DFT results

When beta-H$_{2}$CdO$_{2}$ is calculated with r²SCAN, the calculated E$_{gap}$ is 2.26 eV. Experiment gives H2CdO2 (P-3m1) a band gap of 4.45 eV (nanostructure, 40 nm, optical absorption). We ran PBE+D3(BJ) on the (11-20) surface of wurtzite BP (space group P63mc) (6.3 Å film) and found that its conduction band minimum below the vacuum level is 4.31 eV. When the (100) surface plane of Co$_{2}$NiSi$_{6}$ (space group I4/mmm) (t$_{film}$ = 3.8 Å) is calculated with PBE (remark: doubtful: it includes the strain energy of another functional's geometry), the surface energy σ is 1.49 J m⁻². We ran HSE06@PBE on a neutral Se-on-S antisite defect in a sheet of WSSe (calculated in a cell of 36 atoms) and found that its calculated largest eigenvalue gap in the neighborhood of the Fermi level is 2.298 eV and its calculated highest occupied to lowest unoccupied eigenvalue gap is 2.298 eV. We ran PW91 on the (100) surface plane of ordered NbAs$_{0.5}$P$_{0.5}$ (space group Imm2) (t$_{film}$ = 6.7 Å) (remark: doubtful: it includes the strain energy of another functional's geometry) and found that its surface energy σ is 2.33 J m⁻². We ran SevenNet-l3i5 (machine-learned potential) on the (101) surface of BaCr2As2 (space group I4/mmm) (7.6 Å film) (remark: not the ground state) and found that its surface energy σ is 0.73 J m⁻². We ran r²SCAN on the (100) surface plane of CoFe (space group Cmmm) (t$_{film}$ = 5.6 Å) and found that its magnetic moment is 2.45 μB/atom. When substitutional O on the F site in beta-lead difluoride (substitution level 1/16) is calculated with PBEsol, the unit cell dimension a is 5.868 angstrom, the ⟨d$_{NN}$⟩ (dopant site, 4-fold coordination) is 2.463 angstrom and the ΔV/V (per-atom volumes) is -1.168 %. When Cu substituting for Li (site 2 of 6) in Li3Mg2 (space group P3m1) (1 in 24) is calculated with PBE+D3(BJ), the DOS near E$_{F}$ (about ±0.4 eV) is 0.414 states/eV per atom. We ran PBEsol on the (001) surface of Sc2AlN3 (space group Immm) (4.6 Å film) and found that its workfunction is 3.26 eV. We ran RPBE on a sheet of Mo2SeS3 and found that its m$_{e}$* is 0.52 m0. We ran r2SCAN+rVV10 on NaGe2N3 (space group Cmc21) and found that its volume per atom is 12.1 A^3/atom. When Th$_{3}$Rh$_{3}$AlGa$_{2}$ (space group Amm2) is calculated with PBEsol, the DOS near E$_{F}$ (about ±0.4 eV) is 0.640 states/eV per atom and the mixing energy relative to ThRhAl and ThRhGa in the P$\bar{6}$2m structure is -3.264 meV per atom. When arsenic(III) selenide (As$_{2}$Se$_{3}$) (space group C2/m) is calculated with PBE+D3(BJ), the volume per atom is 22.8 A^3/atom. Experiment gives As2Se3 (C2/m) a volume of 23.13 Å³/atom (diffraction). When Ti$_{2}$ZrCN$_{2}$ (space group I4mm) is calculated with r²SCAN, the unit cell dimension a is 3.110 angstrom and the c-axis length is 13.32 angstrom. When Mg$_{6}$Al$_{3}$BS$_{12}$ (space group Pm) is calculated with PET-MAD-S 1.6 (machine-learned potential), the polycrystalline shear wave velocity is 3.323 km s⁻¹ and the elastic-constant Debye temperature T$_{D}$ is 406.1 K. When the (11$\bar{2}$0) surface plane of barium disilicide (BaSi$_{2}$) (space group P6/mmm) (t$_{film}$ = 8.2 Å) is calculated with PBE+D3, the DOS near E$_{F}$ (about ±0.2 eV) is 0.286 states/eV per atom. When substitutional Sb on the Nb site in ordered Ta$_{0.5}$Nb$_{0.5}$C (space group P$\bar{6}$m2) (substitution level 1/8) is calculated with r²SCAN (remark: doubtful), the DOS near E$_{F}$ (about ±0.4 eV) is 0.323 states/eV per atom. When a sheet of BiSbSTe2 (space group R3m) (2 layers) is calculated with r2SCAN+D3(BJ), the calculated lowest direct bandgap is 0.651 eV. When the (11$\bar{2}$0) surface plane of Ti$_{2}$Pt$_{2}$GeSi (space group R3m) (t$_{film}$ = 8.3 Å) is calculated with PBE, the conduction band minimum below the vacuum level is 3.96 eV. We ran PBEsol on the (11$\bar{2}$0) surface plane of indium(III) nitride (InN) (t$_{film}$ = 5.3 Å) and found that its conduction band minimum below the vacuum level is 4.87 eV. When InN (P63mc) is measured, the electron affinity is 5.8 eV (approximate value). We ran PBE on ScAl$_{3}$Ga$_{4}$O$_{12}$ (space group R3) (remark: doubtful: it includes the strain energy of another functional's geometry) and found that its ΔE$_{f}$ is -2.41 eV/atom. When the (111) surface plane of Au$_{3}$Cu (space group Pm$\bar{3}$m) (t$_{film}$ = 4.6 Å) is calculated with PBEsol, the workfunction is 5.25 eV. When the (11$\bar{2}$0) surface plane of ordered Si$_{0.5}$Ge$_{0.5}$ (space group R$\bar{3}$m) (H-terminated 7.9 Å slab) is calculated with HSE06@PBE, the conduction band minimum below the vacuum level is 3.12 eV. We ran rev-vdW-DF2 on a sheet of MoReS4 (space group Cm) (2 layers) and found that its calculated E$_{gap}$ is 0.00 eV. We ran SevenNet-l3i5 (machine-learned potential) on a neutral Zr vacancy in rock-salt zirconium mononitride (Zr-rich limit, 32-atom supercell) and found that its defect formation enthalpy ΔH$_{f}$ is 3.10 eV. We ran rev-vdW-DF2 on the neutral Se self-interstitial in HfZrSe$_{2}$Te$_{2}$ (space group Pm) (calculated in a cell of 24 atoms) and found that its DOS near E$_{F}$ (about ±0.4 eV) is 0.341 states/eV per atom. When substitutional Si on the B site in ScBSe$_{3}$ (space group I$\bar{4}$m2) ((001) biaxial strain ε$_{∥}$ = -1.5% (ordered-cell indexing), 1 of 5 sublattice sites) is calculated with PBE, the ΔE$_{sub}$ is -1.29 eV. When a sheet of Janus SnSSe (space group P3m1) (4 layers) is calculated with LDA, the calculated lowest direct bandgap is 0.994 eV. When Ba$_{2}$Pb$_{2}$Hf$_{2}$ZrTiO$_{12}$ (space group Fmmm) is calculated with PBE, the m$_{e}$* is 0.87 m0. When the (001) surface plane of Hf$_{2}$NbN$_{3}$ (space group Cmcm) (t$_{film}$ = 8.9 Å) is calculated with PET-OMAD-S (machine-learned potential), the surface energy σ is 1.26 J m⁻². When YLuO3 (space group P-3m1) is calculated with PBE, the volume per atom is 13.2 A^3/atom.